Computed values

At the r²SCAN level, LuLa2LiSi2O8F2 in P21, no. 4 shows a magnetic moment per atom of 0.00 Bohr magnetons per atom.

At the HSE level, Ba2NbN3 in C2/c shows a magnetic moment per atom of 0.00 Bohr magnetons per atom.

At the r²SCAN level, Zr2In2CdS8 in Imm2, no. 44 shows an average volume per atom of 23.9 Å³/atom.

At the r²SCAN level, Sn12Fe12Mg in P6/mmm, no. 191 (remark: the magnetic order is undecided) shows a maximum local moment m_max of 2.70 μ_B, a μ0M of 0.78 T, an abs(P(EF)) of 12 % and an energetic preference for ferromagnetism over the lowest-lying alternative ordering of 0.5 meV per magnetic atom.

According to r²SCAN, AlK3O3 in C2/m, no. 12 has a self-trapping energy EST of a hole of 0.84 eV and a self-trapped hole level depth of 1.99 eV.

At the HSE level, SnBi12O20 in I23, no. 197 shows a calculated band gap of 3.51 eV. Experiment gives it a band gap of 2.86 eV (powder, 295 K, diffuse reflectance).

According to r²SCAN, TlNi5Pr12 in Immm, no. 71 has an average volume per atom of 27.9 Å³/atom.

At the RPBE level, the (10-1) surface of CsRh3O6 in C2/m shows a RPBE-calculated oxygen adsorption energy ΔE_O* of 1.68 eV, a RPBE-calculated chlorine adsorption energy ΔE_Cl* of -0.74 eV and an oxygen adsorption energy minus chlorine adsorption energy calculated with the RPBE functional of 2.42 eV.